Simulation summary

* Tl4SnS4 in P-43m: PBE volume 31.1 Å³ per atom; vs experiment: Tl4SnS4 (P21/c): volume 28.52 Å³/atom (293 K, diffraction)